First-principles data

alpha-Ti [P63/mmc] by vdW-DF → mean atomic volume 17.9 A^3/atom [experimental value: volume 17.66 Å³/atom (diffraction)]
monoclinic CdInGaSe₂Te₂ [C2], under 1 GPa by HSEsol → calculated energy band gap 1.79 eV
trigonal BaCaZn₂Ag₂ [P3̄m1] by HSE06 → calculated energy band gap 0.00 eV
rhombohedral CdB₂PbO₆ [R3̄] by G0W0+BSE → refractive index at λ = 589 nm from the Bethe–Salpeter equation 2.189
tetragonal VZnGa₂ [P4/mmm] by HSE06 (remark: without LO-TO splitting) → highest phonon wavenumber at q = 0 (without LO–TO splitting) 247 1/cm
rhombohedral LuCuO₂ [R3̄m], -1% biaxial strain parallel to (101̄0) by HSE06 → mean atomic volume 14.5 A^3/atom
Pt5SnSb [P4/mmm] by HSE06 (remark: without LO-TO splitting) → highest phonon wavenumber at q = 0 (without LO–TO splitting) 210 1/cm
rhombohedral ScSb₃Se₆ [R3m] by PET-OMat-S+D3(BJ) (machine-learned potential) → elastic stiffness coefficient c44 17.98 GPa, Poisson's ratio (Voigt–Reuss–Hill average) 0.282
orthorhombic AgNCO [Cmcm] by r²SCAN+D3(BJ) → unit cell dimension b 10.94 Å, c-axis lattice parameter 5.830 Å, volumetric mass density 4.242 g/cc, nearest-neighbor distance averaged over all atoms 1.433 Å [experimental value: a = 3.88, b = 10.752, c = 5.804 Å (crystal structure redetermination, on the paper's own axes), density 4.107 g/cm³ (orthorhombic, single crystal, X-ray density, X-ray diffraction)]
TeSe2 [Cmmm] by PET-MAD-S 1.6 (machine-learned potential) (remark: doubtful: it includes the strain energy of another functional's geometry) → ΔE (vs. C2 phase) 59.20 meV per atom
tetragonal AgGaSe₂ (silver gallium selenide) [P4̄m2], +1.6% [110] uniaxial strain by r2SCAN → strain energy 0.531 meV per atom, stress along the uniaxial loading direction (positive for tension) 0.457 GPa
rhombohedral CsK₃H₄S₄ [R3m] by r2SCAN → static ε_r 6.9
cubic NiSi₂ (nickel disilicide) [Fm3̄m], +0.75% biaxial strain parallel to (110) by GFN1-xTB (tight binding) → minimum optical phonon frequency ω_min at the Γ point (imaginary modes negative) 170.7 1/cm
monoclinic ScSb₃Se₄S₂ [Pm] by rVV10 → directional harmonic mean hole mass ⟨1/m_h*⟩⁻¹ 0.253 m_e, Voigt–Reuss–Hill shear modulus 19.69 GPa, modulus of elasticity (Hill average) 49.38 GPa, highest phonon frequency at q = 0 for the cell used in the calculation 260.2 1/cm, Poisson's ratio (Voigt–Reuss–Hill average) 0.254
triclinic Zn₃HgW₂O₈ [P1], -1.2% [001] uniaxial strain by r2SCAN → a 4.804 Å, unit cell dimension b 6.731 Å, c-axis lattice parameter 6.902 Å, volumetric mass density 7.627 g/cc, nearest-neighbor distance averaged over all atoms 1.899 Å, shortest Hg–X distance (X in the first shell) 2.361 Å
Ba2LaNbO6 [R-3] by LDA → mean atomic volume 15.6 A^3/atom [experimental value: Ba2LaNbO6 (C2/m): volume 16.10 Å³/atom (diffraction)]
rhombohedral Bi [R-3m], -0.8% biaxial strain in the (11-20) plane by HSE06 (remark: without LO-TO splitting) → highest phonon wavenumber at q = 0 (without LO–TO splitting) 117 1/cm [experimental value: unstrained Bi (rhombohedral, R-3m): highest zone-centre phonon 100 cm⁻¹ (inelastic neutron scattering)]
rhombohedral MgCN₂ (magnesium cyanamide) [R3̄m] by HSE12 → calculated energy band gap 5.53 eV
rhombohedral CoNiGe₄ [R3̄m], under 2.5 GPa by r2SCAN → relative change in volume ΔV/V_0 -1.815 %
monoclinic In₃Se₂ [C2/m] by vdW-DF-cx → calculated energy band gap 0.00 eV
monoclinic TiSiP₂ [Pm] by HSE06 → formation energy per atom -0.65 eV atom⁻¹
tetragonal CdHgSnSiBi₄ [I4̄] by rSCAN (remark: doubtful: it includes the strain energy of another functional's geometry) → formation energy per atom 0.17 eV atom⁻¹
cubic MgPtPdSn [F4̄3m] by HSEsol → elastic stiffness coefficient c44 75.92 GPa, Poisson's ratio (Voigt–Reuss–Hill average) 0.369
FeSi [Pm-3m] by HSE06 → density of electronic states g(E) within roughly 0.4 eV on either side of the Fermi level 0.069 states/eV per atom